PET-OMat-S (machine-learned potential) run on hexagonal platinum monoboride in P6₃/mmc finished: volume = 11.1 Å³ per atom [measured: volume = 9.91 Å³/atom (diffraction)]
PBEsol+D3(BJ) run on orthorhombic GaZn₂AuSr in Imm2 finished: formation energy per atom = -0.41 eV/atom
PBEsol run on cubic MgSr₃N in Pm-3m finished: computed band gap = 0.00 eV
r2SCAN run on trigonal PtNaRbF₆ in P312 (remark: doubtful) finished: CBM effective mass = 6.77 mₑ
SCAN run on cubic NiIrV₆ in Pm-3 finished: volume = 12.9 Å³ per atom
PBEsol run on tetragonal ZnCrNb₂ in P4/mmm finished: minimum optical phonon frequency ω_min at the Γ point (imaginary modes negative) = 124.7 cm⁻¹
r2SCAN-L run on rhombohedral CuIr₂Ba in R3m, (0001) plane strained biaxially by -1.2% finished: volume = 22.6 Å³ per atom
PBEsol run on hexagonal close-packed lutetium, (11-20) plane strained biaxially by +2% finished: resistivity ρ at 300 K = 42.5 μΩ·cm [measured: unstrained Lu (hexagonal, P63/mmc): resistivity = 58.2 μΩ cm (290 to 300 K)]
BEEF-vdW run on trigonal NbTaCSe₂ in P3m1 finished: formation energy per atom = -0.80 eV/atom
PBE0 run on tetragonal In₂AgAsS₂ in I-4m2, at 1 GPa finished: computed band gap = 1.48 eV
PBEsol run on hexagonal PdScSi in P-62m finished: volume = 16.0 Å³ per atom
HSE06 run on GaAl3N3Sb in Cm finished: minimum optical phonon frequency ω_min at the Γ point (imaginary modes negative) = -88.35 cm⁻¹
r2SCAN+D3(BJ) run on orthorhombic ZnLi₂Br₂Cl₂ in Cmm2 finished: volume = 24.2 Å³ per atom
HSE06 run on BeCdZn2Se4 in R3m, on the lattice of BeCdZn2S4 finished: computed band gap = 2.52 eV
r2SCAN+rVV10 run on monoclinic SnMoS₂Se₂ in Pm finished: minimum optical phonon frequency ω_min at the Γ point (imaginary modes negative) = 72.59 cm⁻¹
WC run on SrCuInSe3 in P21/m (remark: doubtful: the gap is so narrow that the bands may be crossed or inverted) finished: computed band gap = 0.05 eV
r2SCAN+rVV10 run on tetragonal SnCu₃ in I4/mmm finished: density of electronic states g(E) within roughly 0.2 eV on either side of the Fermi level = 0.220 states/eV per atom, average Fermi velocity = 10.36 10⁵ m/s
r2SCAN run on trigonal ordered Hg₀.₅Zn₀.₅S₀.₇₅Se₀.₂₅ in P3m1 finished: formation energy per atom = -0.56 eV/atom
evGW0@r2SCAN run on tetragonal barium indate in I-42m finished: computed min. direct gap = 3.392 eV [measured: Ba2In2O5 (Ima2): optical gap = 2.94 eV (at an unstated temperature, by diffuse reflectance spectroscopy, on a polycrystal)]
HSEsol run on CaYCo2Ge2 in P-3m1 finished: C33 = 91.84 GPa, C44 = 47.96 GPa, Poisson's ratio (Hill) = 0.302, longitudinal wave speed cL in a polycrystal = 4.960 km s⁻¹, speed of sound (shear waves, polycrystal) = 2.640 km s⁻¹, Debye temperature derived from elastic moduli = 334.7 K
WC run on Mo2N in P-31m, on the lattice of Nb2N finished: density of electronic states g(E) within roughly 0.2 eV on either side of the Fermi level = 0.711 states/eV per atom
GFN1-xTB (tight binding) run on rhombohedral ordered In₀.₄Ga₀.₄Al₀.₂P in R3m finished: C44 = 28.77 GPa, Poisson's ratio (Hill) = 0.299, Vickers hardness (empirical model) = 4.938 GPa, longitudinal wave speed cL in a polycrystal = 5.412 km s⁻¹, speed of sound (shear waves, polycrystal) = 2.899 km s⁻¹, Debye temperature derived from elastic moduli = 336.5 K
HSE06 run on rhombohedral cadmium hafnate in R-3, (10-10) plane strained biaxially by +2.4% finished: unit-cell edge length c = 15.36 Å, mass per unit volume = 8.312 g/cm³, mean nearest-neighbour distance = 2.087 Å, minimum distance from Hf to its nearest neighbors = 2.039 Å, maximum distance from Hf to its first-shell neighbors = 2.164 Å, strain along the (10-10) plane normal = -2.051 %
PBEsol run on monoclinic Ag₃CuRb₂Fr₂Te₄ in Cm finished: computed band gap = 0.34 eV